## BaAgSi3 [I4mm]
HSE06 results
cell volume per atom: 21 Å³/atom

## orthorhombic CaLaIn4 [Imm2, orthorhombic], -2% uniaxial strain along [100]
r2SCAN results
cell volume per atom: 28 Å³/atom

## orthorhombic TiMo2 [Fmmm, orthorhombic]
vdW-DF2 results
cell volume per atom: 17 Å³/atom

## monoclinic Cd2HgSeTeS [C2, monoclinic]
r2SCAN+D3(BJ) results
cell volume per atom: 29 Å³/atom

## rhombohedral Cs3AuSeS [R3c, rhombohedral]
r2SCAN+D3(BJ) results
cell volume per atom: 42 Å³/atom

## Mn2AlPb [I4mm]
r2SCAN results
cell volume per atom: 16 Å³/atom

## CsCl-type RhIn [Pm-3m], +1.6% biaxial strain in the (110) plane
SCAN results
cell volume per atom: 16 Å³/atom
measured: unstrained RhIn (Pm-3m): volume = 16.32 Å³/atom (diffraction)

## tetragonal V4CoAg [P4/mmm, tetragonal]
HSE06 results
cell volume per atom: 13 Å³/atom

## tetragonal Ba3CdN2O [P4/mmm, tetragonal]
PBEsol results
cell volume per atom: 22 Å³/atom

## monoclinic K3GeSe3 [C2/m, monoclinic], -2.4% biaxial strain in the (010) plane
PBEsol results
cell volume per atom: 30 Å³/atom

## Cs4PdPtH4 [Cmmm]
PET-OMat-S (machine-learned potential) results
cell volume per atom: 28 Å³/atom

## chalcopyrite ZnSnN2 [I-42d], at 7.5 GPa
r2SCAN+D3(BJ)-ATM results
cell volume per atom: 13 Å³/atom

## Mg2La2Pd [I4/mmm]
HSE06 results
cell volume per atom: 28 Å³/atom

## NbW4 [I4/m]
MACE-MPA-0 (machine-learned potential) results
cell volume per atom: 16 Å³/atom

## TiWPtAl3 [Amm2], -1% uniaxial strain along [010]
HSE06 results
cell volume per atom: 15 Å³/atom

## rhombohedral LaNaS2 [R3m, rhombohedral]
vdW-DF2 results
cell volume per atom: 28 Å³/atom

## V2Mn [I4/mmm], -0.5% biaxial strain in the (110) plane
r2SCAN results
cell volume per atom: 12 Å³/atom

## monoclinic Rb2NaRhI5Br [Cm, monoclinic]
PBEsol results
cell volume per atom: 39 Å³/atom

## triclinic Bi3SbP4S4 [P1, triclinic]
rVV10 results
cell volume per atom: 27 Å³/atom

## tetragonal TmBi2O4I [P4/mmm, tetragonal]
HSEsol results
cell volume per atom: 18 Å³/atom
measured: volume = 18.01 Å³/atom (diffraction)

## HgZn3Se3Te [P3m1]
r2SCAN results
cell volume per atom: 26 Å³/atom

## tetragonal Ag2CuRu [I-4m2, tetragonal]
PET-OMat-S (machine-learned potential) results
cell volume per atom: 15 Å³/atom

## rhombohedral PdSnTe2 [R-3m, rhombohedral]
PBEsol results
cell volume per atom: 25 Å³/atom

## rhombohedral tantalum diselenide [R-3m, rhombohedral], +2% biaxial strain in the (0001) plane
rVV10 results
cell volume per atom: 24 Å³/atom
measured: unstrained TaSe2 (P63/mmc): volume = 21.58 Å³/atom (diffraction)